With optB88-vdW, we obtain for MoSSe [P63mc] a computed direct band gap of 1.593 eV. With PBE0, we obtain for Na2Li2TaNb3O12 [R3] a computed bandgap of 5.4 eV. Calculations on the (001) surface of rock-salt ScN [Fm-3m] (8.9 Å film) with PBE+rVV10L (remark: doubtful: it includes the strain energy of another functional's geometry) yield a surface energy σ of 1.4 J m⁻². With PBEsol+D3(BJ), we obtain for neutral Ba on the Cd site (BaCd) (site 1 of 2) in BaSrCd4As4 [P-3m1] (vs. pure elements, 30 atoms/cell) (remark: doubtful: it includes the strain energy of another functional's geometry) a ΔEf of -1.1 eV. With DFT-PBE, we obtain for the (10-10) surface of AuCuSn2 [P-3m1] (14.7 Å thick film) a work function Φ of 4.2 eV. Calculations on the (010) surface of In2AlP3 [Imm2] (12.2 Å thick film) with DFT-PBEsol yield an ionization potential of 5.3 eV. Calculations on an atomically thin sheet of NbWS4 [Cm] (number of layers: 2) with DFT (LDA) yield a computed bandgap of 0.0 eV. Calculations on neutral In on the As site (InAs) (next to 1 Ga and 3 In) in CuPt-ordered InGaAs2 (vs. pure elements, 28 atoms/cell) with SevenNet-0+D3(BJ) (machine-learned potential) yield a ΔEf of 1.3 eV. Calculations on neutral La on the In site (LaIn) in LaIn3 [Pm-3m] (32 atoms per supercell) with DFT-PBE yield a density of states within about 0.4 eV of the Fermi energy of 0.525 states/eV per atom. Calculations on the (11-20) surface of GaAlPSb [P3m1] (4.1 Å thick film) with DFT-HSE06 yield an ionization potential of 5.9 eV. With DFT-PBEsol, we obtain for the (001) surface of MoSi2-type Ti2Zn [I4/mmm] (10.7 Å thick film) a surface energy σ of 2.5 J m⁻². Calculations on CdMg3F8 [C2/m] with DFT-PBE yield a computed largest eigenvalue gap in the neighborhood of the Fermi level of 4.952 eV and a computed highest occupied to lowest unoccupied eigenvalue gap of 4.952 eV. Calculations on CoAg2Sn2 [P-6m2] with DFT-PBEsol yield a minimum optical phonon frequency ω_min at the Γ point (imaginary modes negative) of 81.61 cm-1. Calculations on the (001) surface of monoclinic GaAlO3 (22.2 Å thick film) with DFT-PBEsol yield an electron affinity (EA) of 4.8 eV. With DFT-PBE, we obtain for the (010) surface of FeCoB [Pbcm] (10.1 Å thick film) a surface energy σ of 3.1 J m⁻². With rev-vdW-DF2, we obtain for a sheet of Ge2SSe [Pmc21] (3 layers) a cleavage energy Ecl of 0.5 J m⁻². Calculations on the (0001) surface of dhcp Co [P63/mmc] (10.1 Å thick film) with DFT-PBE yield a work function Φ of 4.9 eV. When Co (hcp, P63/mmc) is measured, the work function is 5.1 eV ((0001) face, 300 K, photoemission). Calculations on Ga substituting for Si in WSiC2 [R3m] (14.3% Ga) with DFT-r2SCAN yield an a-axis lattice constant of 3.137 angstrom, a length of lattice vector c of 16.64 angstrom, an average distance from the impurity site to the 4 nearest atoms of 2.065 angstrom and a volume change per atom of 1.548 %. With DFT-PBEsol, we obtain for the (010) surface of In3Al2As4Sb [Cm] (8.5 Å thick film) an ionization potential of 5.1 eV. Calculations on an atomically thin sheet of Bi2InSbS2Te4 [Pm] (number of layers: 1) with DFT (LDA) (remark: doubtful: it includes the strain energy of another functional's geometry) yield an E_form of -0.2 eV per atom. With MACE-MPA-0 (machine-learned potential), we obtain for Zn replacing Ga (ZnGa) in Pt6GaBi [P4/mmm] (substituted fraction x = 1/4) an energy of substitution of 0.3 eV. With DFT-PBE, we obtain for CdHgSTe [P3m1] (remark: doubtful: it includes the strain energy of another functional's geometry) an E_form of -0.3 eV per atom. With DFT-r2SCAN, we obtain for the (100) surface of GaAlAs2 [Pmn21] (8.0 Å thick film) a surface energy σ of 0.8 J m⁻². Calculations on the (100) surface of In2Ga3P5 [Imm2] (6.0 Å thick film) with PBE+D3(BJ) yield a computed direct band gap of 0.932 eV. Experimentally, Ga0.6In0.4P (alloy, F-43m) has an optical gap of 1.85 eV (continuous film 3-3.5 nm thick on GaP(111), made by In ion implantation and annealing, optical absorption edge extrapolation). With DFT-r2SCAN, we obtain for the (0001) surface of Fe2O3 [R-3c] (4.4 Å thick film) a density of states within about 0.2 eV of the Fermi energy of 0.471 states/eV per atom, a spin polarization near EF of -98.20 % and a largest local magnetic moment (spin contribution) of 3.237 μ_B. Calculations on a neutral O self-interstitial (O_i) in MgO (54 atoms per supercell) with PBEsol+D3(BJ) yield a computed largest eigenvalue gap in the neighborhood of the Fermi level of 3.971 eV and a computed highest occupied to lowest unoccupied eigenvalue gap of 3.971 eV. Experiment gives undoped MgO (Fm-3m) a band gap of 8.0 eV (probably optical gap). Calculations on the (100) surface of rutile VO2 (4.6 Å thick film) with DFT-PBE (remark: doubtful) yield a work function Φ of 5.1 eV. When VO2 (P21/c) is measured, the work function is 4.81 eV. Calculations on Al replacing Si (AlSi) in rutile-type SiO2 (substituted fraction x = 1/8) with DFT-PBE (remark: doubtful: it includes the strain energy of another functional's geometry) yield an energy of substitution of 0.8 eV. Calculations on Ti3Co4Al5 [Pm] with DFT-r2SCAN yield a density of states within about 0.4 eV of the Fermi energy of 0.685 states/eV per atom. With DFT (LDA), we obtain for the (100) surface of Ce2SiGe [Pmn21] (3.9 Å thick film) a surface energy σ of 1.3 J m⁻². With DFT-PBE, we obtain for neutral C on the Si site (CSi) (site 6 of 7) in Si7C [Cm] (32-atom cell, C-rich growth conditions) (remark: doubtful: it includes the strain energy of another functional's geometry) a ΔEf of 2.6 eV. With MACE-MPA-0+D3(BJ) (machine-learned potential), we obtain for ZrPtS2Se2 [Pm] a minimum optical phonon frequency ω_min at the Γ point (imaginary modes negative) of 80.61 cm-1.